Computed values

Q: What does HSE06@PBE give for a niobium atom occupying a tantalum lattice site (NbTa) (site 1 of 2) in NaLiTa2O6 (R3, #146) (on 1 of 8 sublattice sites)?
A: The calculated widest gap in the density of states around EF is 5.156 eV and the calculated highest occupied to lowest unoccupied eigenvalue gap is 5.156 eV.

Task: estimate the DFT (LDA) result for Bi substituting for Nb in Nb2CN (P-3m1) (under +2% of biaxial strain in the (0001) plane, 1 in 18) (remark: doubtful: it includes the strain energy of another functional's geometry).
Answer: substitution energy 6.73 eV

Task: estimate the DFT (LDA) result for As substituting for Ge (site 2 of 4) in SnSi3Ge4 (R3m) (6.25% As).
Answer: length of lattice vector a 3.997 angstrom, c 39.08 angstrom, average nearest-neighbor distance at the 4-coordinate dopant site 2.525 angstrom and change in average atomic volume 0.292 %

Q: What does SCAN give for the (0001) face of SnO2 (tin(IV) oxide) (P3221, #154) (8.3 Å thick film)?
A: The E_vac − E_CBM is 5.57 eV.
Measurements on SnO2 (rutile, P42/mnm) find an electron affinity of 4.5 eV (approximate, from conduction band minimum versus vacuum).

Q: What does PW91 give for the neutral silicon self-interstitial (Si_i) in Zr2CSi (Pmc21, #26) (32-atom simulation cell)?
A: The mean density of states in a window of roughly ±0.4 eV centred on EF is 0.379 states/eV per atom.

Q: What does DFT (PBEsol) give for L12 TaCo3?
A: The average volume per atom is 11.6 A^3/atom.
When TaCo3 (Pm-3m) is measured, the volume is 12.36 Å³/atom (diffraction).

Task: estimate the DFT (PBE) result for a germanium atom occupying a silicon lattice site (GeSi) in MnP-type nickel monosilicide (Pnma, #62) (on 1 of 16 sublattice sites).
Answer: average nearest-neighbor distance at the 8-coordinate dopant site 2.488 angstrom and change in average atomic volume 0.789 %

Task: estimate the DFT (PBE) result for B20 cobalt monosilicide (001) (P213, #198) (8.9 Å thick film).
Answer: WF 4.52 eV
When CoSi (P213) is measured, the work function is 4.87 eV (polycrystal).

Task: estimate the DFT (LDA) result for MnZnS2 (110) (P4/mmm, #123) (4.9 Å thick film).
Answer: mean density of states in a window of roughly ±0.2 eV centred on EF 0.347 states/eV per atom, electron spin polarization in an energy window around EF -29.63 % and maximum site-projected spin moment 3.826 Bohr magnetons

Q: What does RPBE give for the (001) surface of Co2Cu (C2/m) (11.3 Å film)?
A: The WF is 4.31 eV.

Task: estimate the SCAN result for a germanium atom occupying a thallium lattice site (GeTl) in TlBi2 (P6/mmm, #191) (on 1 of 12 sublattice sites) (remark: doubtful).
Answer: mean density of states in a window of roughly ±0.4 eV centred on EF 0.440 states/eV per atom

Task: estimate the DFT (LDA) result for a neutral Zr vacancy (next to 2 S and 4 Se) in Zr2SSe3 (Cm) (36-atom cell, from the pure elements) (remark: doubtful: it includes the strain energy of another functional's geometry).
Answer: energy of formation 7.37 eV

Task: estimate the HSE06@PBE result for SrCd2As2 (10-11) (P-3m1, #164) (10.2 Å thick film).
Answer: calculated band gap Eg 1.25 eV

Task: estimate the DFT (PBE) result for a free-standing 2D crystal of VSnSeS3 (remark: doubtful: the average over energy may be far from the value at the Fermi level itself, and can even change the other way).
Answer: mean density of states in a window of roughly ±0.4 eV centred on EF 0.455 states/eV per atom

Task: estimate the PBE+D3(BJ) result for PdTiMoSe6 (Cm).
Answer: mean density of states in a window of roughly ±0.2 eV centred on EF 0.252 states/eV per atom

Task: estimate the DFT (r2SCAN) result for NbMnP (010) (Pnma, #62) (5.4 Å thick film).
Answer: mean density of states in a window of roughly ±0.2 eV centred on EF 0.719 states/eV per atom, electron spin polarization in an energy window around EF -4.60 % and maximum site-projected spin moment 3.427 Bohr magnetons

Task: estimate the DFT (PBEsol) result for zinc-blende mercury(II) selenide (110) (F-43m, #216) (19.9 Å thick film).
Answer: WF 5.31 eV

Q: What does rigid-ion Morse (force field) give for B3 magnesium monoxide?
A: The Voigt–Reuss–Hill shear modulus is 29.95 GPa, the Young's modulus (Voigt–Reuss–Hill average) is 83.03 GPa, the elastic constant C11 is 135.6 GPa, the elastic constant C12 is 114.2 GPa and the elastic constant C44 is 57.88 GPa.
In experiments on MgO (Fm-3m), the Young's modulus is 315 GPa (ceramic, 293 K). In experiments on MgO (rock salt, Fm-3m), the shear modulus is 130 GPa (293 K).

Q: What does PBE+D3(BJ) give for orthorhombic caesium lead bromide (010) (6.8 Å thick film)?
A: The E_vac − E_CBM is 2.17 eV.

Task: estimate the PBE+D3(BJ)+U result for EuZn2P2 (P-3m1, #164).
Answer: maximum site-projected spin moment 6.704 Bohr magnetons

Task: estimate the HSE06@PBE result for alpha-quartz silicon(IV) oxide (0001) (P3121, #152) (9.1 Å thick film).
Answer: calculated direct band gap 5.702 eV
Experimentally, bulk SiO2 (P42/mnm) has an optical gap of 8.75 eV (single crystal, 290 K, optical absorption threshold).

Q: What does DFT (LDA) give for CuSn3O4 (Pmm2, #25)?
A: The calculated band gap Eg is 0.00 eV.

Q: What does DFT (PBE) give for HfTiO4 (hafnium titanate) (Pnc2, #30)?
A: The average volume per atom is 11.5 A^3/atom.

Task: estimate the PW91 result for GeSi5 (P3m1, #156).
Answer: calculated direct band gap 1.317 eV